Computed values

Ti6Rh2Al (space group C2/m)
functional: r2SCAN
ρλ along the worst axis: 23.3 ×10⁻¹⁶ Ω m²
transport spin polarisation: -3 %

HfZr7 (space group Immm)
functional: r2SCAN
main component Vzz of the EFG tensor at Hf: 3.41 ×10²¹ V/m²
ηQ(Hf): 0.39
absolute value of the nuclear quadrupole coupling constant of hafnium: 278 MHz
Hf NQR frequency ν_NQR (highest line): 58.7 MHz

cubic Ag2CuSn (space group F-43m, #216)
functional: r2SCAN
interband ε2 at 3 eV: 14
interband ε2 at 5 eV: 4.6

monoclinic La3Au4Al7 (space group C2/m, #12)
functional: r2SCAN
lanthanum 5d occupation number per atom: 2.4
DOS-weighted average of E − EF over occupied La 5d states: -2.52 eV
lanthanum 4f occupation number per atom: 0.2
DOS-weighted average of E − EF over occupied La 4f states: -2.04 eV
gold 5d occupation number per atom: 9.5
DOS-weighted average of E − EF over occupied Au 5d states: -5.50 eV

monoclinic Tl3Ce2BiSe6 (space group C2/m, #12)
functional: r2SCAN+rVV10
bismuth 6s occupation number per atom: 2.0
occupied Bi 6s band centre relative to the VBM: -11.14 eV
bismuth 6p occupation number per atom: 2.2
selenium 4p occupation number per atom: 4.6
occupied Se 4p band centre relative to the VBM: -2.80 eV

orthorhombic Au10Al2Bi (space group Fmmm, #69)
functional: r2SCAN
formation energy: -0.1 eV atom⁻¹

triclinic C10H16Cl2N4O8 (space group P-1, #2)
functional: r2SCAN+rVV10
average volume per atom: 9 Å³ per atom
expt.: volume 10.02 Å³/atom (291 K, diffraction)

triclinic Ni2ScGeO6 (space group P1, #1)
functional: r2SCAN+U
absolute value of the nuclear quadrupole coupling constant of germanium: 20.7 MHz
Ge NQR frequency ν_NQR (highest line): 3.41 MHz